DFT results

Q: What does DFT-HSE06 give for Hf3CN [R3m]?
A: The density of states within about 0.2 eV of the Fermi level is 0.410 states/eV per atom.

Q: What does r²SCAN+rVV10 give for L12 TiPd3 [Pm-3m] (+0.75% biaxial strain in the (111) plane)?
A: The volume is 14.8 Å³ per atom.
As measured, unstrained TiPd3 (Pm-3m) has a volume of 13.94 Å³/atom (diffraction).

Q: What does PET-OMat-S (machine-learned potential) give for Si$_{7}$C [I$\bar{4}$2m, tetragonal] (at 5 GPa)?
A: The volume is 16.6 Å³ per atom.

Task: estimate the DFT-PBEsol result for ordered SrSe$_{0.2}$S$_{0.6}$Te$_{0.2}$ [Cm, monoclinic].
Answer: mean electronic relative permittivity 5.270 and long-wavelength refractive index (mean over directions) 2.296

Q: What does Tersoff (force field) give for BeO [P6$_{3}$/m, hexagonal] (at 1.5 GPa)?
A: The volume is 9.3 Å³ per atom.
In the lab, BeO (P63mc) at ambient pressure shows a volume of 6.90 Å³/atom (diffraction).

Q: What does MS0 give for HfNi2Si2 [Fmmm]?
A: The volume is 13.2 Å³ per atom.

Task: estimate the r²SCAN+D3(BJ) result for Ti$_{3}$S$_{4}$Te$_{2}$ [P3m1, trigonal].
Answer: density of states within about 0.2 eV of the Fermi level 0.355 states/eV per atom

Q: What does DFT-r2SCAN give for ordered Si$_{0.5}$Ge$_{0.5}$ [Fmmm, orthorhombic] (-1.5% biaxial strain in the (001) plane)?
A: The longest distance from Si to its first shell of neighbours is 2.416 Å and the strain normal to the (001) plane is 1.092 %.

Task: estimate the DFT-PBEsol result for BeSO4 [I-4] (at 3 GPa).
Answer: calculated band gap 7.17 eV

Task: estimate the DFT-r2SCAN result for Ga$_{2}$AlAsSeS$_{2}$ [Cm, monoclinic] (remark: doubtful).
Answer: hole mass (harmonic mean over directions) 0.649 m_e

Q: What does DFT-PBEsol give for NbCoSn half-Heusler?
A: The calculated smallest direct gap is 1.291 eV.

Task: estimate the DFT-r2SCAN result for CdPbSn2Te4 [P2/m] (on the lattice of MgPbSn2Te4).
Answer: density of states within about 0.2 eV of the Fermi level 0.105 states/eV per atom

Task: estimate the PET-MAD-S 1.6+D3(BJ) (machine-learned potential) result for ordered Ra$_{2}$SrSe$_{1.5}$S$_{1.5}$ [C2, monoclinic].
Answer: formation energy -2.31 eV per atom

Task: estimate the SCAN+rVV10 result for Mo4S3Se2Te3 [P3m1].
Answer: formation energy -0.60 eV per atom

Task: estimate the rVV10 result for Bi$_{3}$SbTe$_{4}$S$_{2}$ [Pm, monoclinic].
Answer: bulk modulus 34 GPa

Q: What does DFT-r2SCAN give for InAl3P2SbAs [Amm2]?
A: The lowest optical phonon at the zone centre (negative if imaginary) is 39.59 cm⁻¹.